Volume, by material and method

NbAu2 (P6/mmm): calculated: DFT (LDA) 16.5 Å³/atom; DFT-HSE06 17.06 Å³/atom; PBE0 17.07 Å³/atom; DFT-PBEsol 16.83 Å³/atom; DFT-r2SCAN 17.21 Å³/atom | expt.: 16.89 Å³/atom (diffraction)
C7H5O2I (P21): calculated: PET-OMat-S+D3(BJ) (machine-learned potential) 11.52 Å³/atom; PET-MAD-S 1.6+D3(BJ) (machine-learned potential) 11.72 Å³/atom; HSE06+D3 12.06 Å³/atom; r²SCAN+D3(BJ) 11.69 Å³/atom; r²SCAN+rVV10+SOC 11.54 Å³/atom | expt.: 11.98 Å³/atom (153 K, diffraction)
NaIn(SeO3)2 (Pnma): calculated: DFT-r2SCAN 14.54 Å³/atom | expt.: 14.25 Å³/atom (200 K, diffraction)
ErAu2In (Fm-3m): calculated: DFT-r2SCAN 20.5 Å³/atom; SevenNet-0 (machine-learned potential) 21.2 Å³/atom; DFT-PBEsol 20 Å³/atom | expt.: 20.21 Å³/atom (diffraction)
Cu(NH3)Cl (I213): calculated: DFT-r2SCAN 12.17 Å³/atom; r²SCAN+rVV10 11.74 Å³/atom | expt.: 12.41 Å³/atom (146 K, diffraction)
half-Heusler HfPdSn: calculated: DFT (LDA) 20.09 Å³/atom; DFT-PBE 21.43 Å³/atom; B3LYP 21.8 Å³/atom; DFT-HSE06 20.89 Å³/atom; DFT-PBEsol 20.63 Å³/atom | expt.: 20.83 Å³/atom (diffraction)
C10H8AgClN2 (C2/c): calculated: r²SCAN+rVV10 10.14 Å³/atom | expt.: 10.40 Å³/atom (298 K, diffraction)
Rb4CdV5O15Cl (P4): calculated: DFT-r2SCAN 17.92 Å³/atom | expt.: 17.76 Å³/atom (diffraction)
CeIr2B2C (I4/mmm): calculated: SG4 12.46 Å³/atom; MACE-MPA-0 (machine-learned potential) 12.82 Å³/atom; DFT-PBE 12.82 Å³/atom; DFT-PBEsol 12.51 Å³/atom; DFT-r2SCAN 12.71 Å³/atom | expt.: 12.79 Å³/atom (diffraction)
klockmannite CuSe (P63/mmc): calculated: DFT-r2SCAN 19.88 Å³/atom; PBE0 20.25 Å³/atom; rVV10 21.04 Å³/atom; DFT (LDA) 18.77 Å³/atom; DFT-PBE 20.58 Å³/atom | expt.: 19.31 Å³/atom (diffraction)
Na3CuSnSe4 (P21/c): calculated: r²SCAN+rVV10 24.69 Å³/atom | expt.: 25.19 Å³/atom (293 K, diffraction)
cotunnite-type SnCl2 (Pnma): calculated: DFT-PBE 30.85 Å³/atom; DFT-PBEsol 25.58 Å³/atom; DFT-HSE06 29.66 Å³/atom; BEEF-vdW 31.05 Å³/atom; PBE0 29.96 Å³/atom | expt.: 26.49 Å³/atom (diffraction)